[RPBE] YFe₃ in R3̄m: formation energy = -0.1 eV per atom
[optB88-vdW] BIBO (BiB₃O₆): elastic constant C33 = 124 GPa, elastic constant C44 = 18.0 GPa, elastic constant C66 = 70.6 GPa
[r²SCAN+D4] BaTe4O9 in C2/c: formation energy = -1.5 eV per atom
[vdW-DF-cx] Ruddlesden-Popper Ba₂ZrS₄: lattice constant a = 4.934 Å, lattice constant c = 15.639 Å [experimental value: a = 4.854, c = 15.911 Å (single crystal, 100 K, single-crystal X-ray diffraction)]
[HSE06+D3] paraelectric SbSI in Pnma (remark: of the electrons alone, at long wavelengths): refractive index = 3.11, birefringence = 0.849 [experimental value: SbSI (phase not stated): refractive index = 2.7 (least principal value)]
[MS2] Ba₂SmInSe₅ in Cmc2₁ (remark: 4f levels left out): calculated band gap = 1.4 eV
[vdW-DF3-opt2] 1T-TiSe2 in P-3m1: lattice constant a = 3.511 Å, lattice constant c = 5.966 Å [experimental value: a = 3.535 Å (CdI2 type)]
[r²SCAN] pyrochlore Y₂Ti₂O₇ in Fd3̄m: bulk modulus = 203 GPa [experimental value: bulk modulus = 204 GPa (high-pressure X-ray diffraction)]